Formula & Symmetry & Theory & Mean atomic volume [Å^3/atom] & expt. \\
\hline
rhombohedral TlAsF6 (thallium hexafluoroarsenate) & R-3m, No. 166 & DFT (r2SCAN) & 15.6 & - \\
triclinic SbAs7O20 & P1, No. 1 & DFT (r2SCAN) & 11.9 & - \\
Mg17OsS18 & Pmmm & r²SCAN+rVV10 & 17.2 & - \\
CuHg2Cd8MoTe8Se4 & Cm & r²SCANh & 31.7 & - \\
monoclinic NaAgAu2Ti2O6 & C2, No. 5 & DFT (r2SCAN) & 12.9 & - \\
monoclinic AgBi2CuCl8 & P2/c, No. 13 & DFT (r2SCAN) & 24.4 & - \\
Li3NbMo2Se4 & P-1 & r²SCANh & 18.3 & - \\
triclinic TlBi4V5W4O32 & P1, No. 1 & r²SCAN+rVV10 & 12.7 & - \\
Ag7ZnGa7MoTe4S12 & P1 & DFT (r2SCAN) & 23.3 & - \\
orthorhombic MoAlSi & Fdd2, No. 43 & DFT (r2SCAN) & 14.2 & - \\
hexagonal BaTi15C12O6 & P63/mcm, No. 193 & DFT (r2SCAN) & 11.5 & - \\
Ti2O3 & Cc & r²SCAN+U & 11.3 & Ti2O3 (R-3c): volume = 10.53 Å³/atom (diffraction) \\
L10 MnGa & P4/mmm & OFR2 & 13.0 & - \\
tetragonal HfSi (hafnium monosilicide) & I4/mmm, No. 139 & DFT (r2SCAN) & 19.7 & HfSi (Pnma): volume = 16.97 Å³/atom (diffraction) \\
cubic Ca6Mg16Zn7 & Fm-3m, No. 225 & DFT (r2SCAN) & 22.7 & - \\
hexagonal Y7Pt3 & P63mc, No. 186 & DFT (r2SCAN) & 26.9 & - \\